First-principles data

formula; symmetry; case; method; result; measured
SnHgAg2Te3S; Cm, No. 8; -; HSE06+D3; "calculated direct band gap 0.62 eV; calculated band-gap energy (incl. SOC) 0.46 eV; crystallographic density Dx 6.66 g/cm^3; energy relative to competing phases 67 meV per atom"; -
Li2BaSiS4; I-42m; -; r2SCAN; E_form -1.60 eV atom⁻¹; -
ZnPtPr2; Fm-3m, No. 225; -; r2SCAN; cell volume per atom 24.5 Å3/atom; -
TiS; P4/nmm, No. 129; -; r2SCAN; cell volume per atom 16.2 Å3/atom; TiS (R-3m): volume 14.86 Å³/atom (diffraction)
Pd2RaP4; I4/mmm, No. 139; (211) slab; RPBE; RPBE molecular adsorption energy of H2S -0.23 eV; -
rhombohedral perovskite CeBaO3; -; -; r²SCAN+rVV10; calculated direct band gap 2.54 eV; CeBaO3 (Pnma): band gap 4.1 eV (optical absorption)
SnPu2; P6_3/mmc, No. 194; (10-10) slab; r2SCAN; E_vac − EF 2.93 eV; -
NiLiSbO4; Imma, No. 74; -; r²SCAN+U; "crystallographic density Dx 5.33 g/cm^3; energy relative to competing phases 6 meV per atom"; -